First-principles data

formula, symmetry, case, experiment, theory, result
LiO, C2/m, "Mg substituting for Li, 6.25% Mg", -, hybrid DFT (HSE06), lattice constant a 5.652 Å; lattice constant b 3.485 Å; lattice constant c 3.955 Å; mean distance from the doped site to its 5 nearest neighbours 2.013 Å; change in volume per atom 3.212 %
As1 B3 Sb2, P3m1, "C_Sb (site 1 of 2), 12.5% C substitution", -, DFT (r2SCAN), lattice constant a 3.528 Å; lattice constant c 8.634 Å; mean distance from the doped site to its 4 nearest neighbours 1.730 Å; change in volume per atom -7.142 %
Pt5In, P-62m, -, -, DFT (r2SCAN), lattice constant a 4.871 Å; lattice constant c 4.666 Å
Cd3 Hg1 Te7 Zn3, R3m, "Al_Zn (site 1 of 3), 1 out of 9", -, DFT (r2SCAN), lattice constant a 4.526 Å; lattice constant c 77.51 Å; mean distance from the doped site to its 4 nearest neighbours 2.724 Å; change in volume per atom 0.974 %
2H-tungsten(IV) telluride, -, "Pb_W, 1 out of 8", -, r²SCAN+rVV10, lattice constant a 3.604 Å; lattice constant c 14.36 Å; mean distance from the doped site to its 6 nearest neighbours 3.022 Å; change in volume per atom 4.806 %
tin(II) oxide (SnO), Pca21, "Cu_Sn, 1 out of 16", -, r²SCAN+rVV10, lattice constant a 5.354 Å; lattice constant b 5.508 Å; lattice constant c 5.191 Å; mean distance from the doped site to its 3 nearest neighbours 1.886 Å; change in volume per atom 0.580 %
tetragonal Pt3Al, P4/mbm, -, "a = 5.465, c = 7.804 Å (GaPt3 type, powder XRD with LaB6 standard)", DFT (r2SCAN), lattice constant a 5.471 Å; lattice constant c 7.882 Å
sodium manganese orthosilicate (Na2MnSiO4), Pc, "Sr_Na (site 1 of 2), 1 out of 8", -, DFT (r2SCAN), lattice constant a 5.380 Å; lattice constant b 5.694 Å; lattice constant c 8.827 Å; mean distance from the doped site to its 4 nearest neighbours 2.459 Å; change in volume per atom 3.566 %